Benchmark for CuGeO3 (Pmma)

### Density
| source | value | notes |
|---|---|---|
| HSE06 | 4.64 g/cm³ | calculated |
| experiment | 5.11 g/cm³ | - |

### Volume
| source | value | notes |
|---|---|---|
| HSE06 | 13.18 Å³/atom | calculated |
| experiment | 11.95 Å³/atom | diffraction |
| experiment | 11.98 Å³/atom | diffraction |

### Band gap
| source | value | notes |
|---|---|---|
| HSE06 | 4.18 eV | calculated |
| experiment | 3.5 eV | orthorhombic chain germanate, optical absorption |